DFT results

* sodium hexafluorotantalate (NaTaF₆) (Fm3̄m): PBEsol volume 19 A^3/atom
* rhodium copper silicide Rh₂CuSi (P4/mmm): vdW-DF3-opt1 volume 13 A^3/atom
* hafnium telluride HfTe (I4₁md): optB88-vdW volume 24 A^3/atom
* inverse perovskite InEr₃N: PBEsol volume 22 A^3/atom [expt.: volume 21.25 Å³/atom (diffraction)]
* Y-Pt-Zn-Al compound YPtZnAl₂ (I4mm): PBEsol volume 18 A^3/atom
* Ga₂AlP₂Sb (Cm): SOGGA volume 22 A^3/atom
* BaAuO2 (P63/mmc): MACE-MPA-0 (machine-learned potential) volume 24 A^3/atom
* BiSc3In2N6 (P3m1): PBEsol volume 12 A^3/atom
* Ti-Ta-Al compound TiTaAl₆ (C2/m): r2SCAN volume 16 A^3/atom
* indium gallium antimonide In₄GaSb₅ (I4̄): HSE06 volume 34 A^3/atom
* SnZnAg₂Se₃S (Cm): BEEF-vdW volume 27 A^3/atom
* Zr₂BTe (P6₃/mmc): PET-MAD-S 1.6 (machine-learned potential) volume 19 A^3/atom
* Pd-Tl compound Pd₂Tl₃ (P3̄m1): MACE-MPA-0 (machine-learned potential) volume 23 A^3/atom
* Ag2GeSiTe4 (Fmm2): LDA volume 28 A^3/atom
* HfO2 (Pca21), -0.5% uniaxial strain along [100]: r2SCAN volume 11 A^3/atom [expt.: unstrained HfO2 (P21/c): volume 11.53 Å³/atom (diffraction)]
* potassium lithium mercury sulfide KLiHgS₂ (I4̄m2): PET-MAD-S 1.6 (machine-learned potential) volume 23 A^3/atom
* cesium sodium gallium chloride Cs₂NaGaCl₆ (Fm3̄m): rVV10 volume 27 A^3/atom
* lithium tin nitride LiSnN (P6₃mc): r2SCAN volume 15 A^3/atom
* La-Pd-Bi compound LaPdBi₂ (P4/nmm): PBEsol volume 26 A^3/atom
* barium palladium oxide Ba₂PdO₃ (Immm): r2SCAN+rVV10 volume 17 A^3/atom [expt.: volume 17.39 Å³/atom (diffraction)]
* potassium metaaluminate (KAlO₂) (Pna2₁): PBEsol volume 15 A^3/atom [expt.: KAlO2 (Pbca): volume 14.35 Å³/atom (300 K, diffraction)]
* Mo2WRu3Ni6 (C2/m), -3.6% biaxial strain in the (001) plane: r2SCAN volume 12 A^3/atom
* Al₂GeTe (I4̄2d): LDA volume 26 A^3/atom
* Rh-Au-Al compound Rh₃AuAl₄ (P4/mmm): PBEsol volume 14 A^3/atom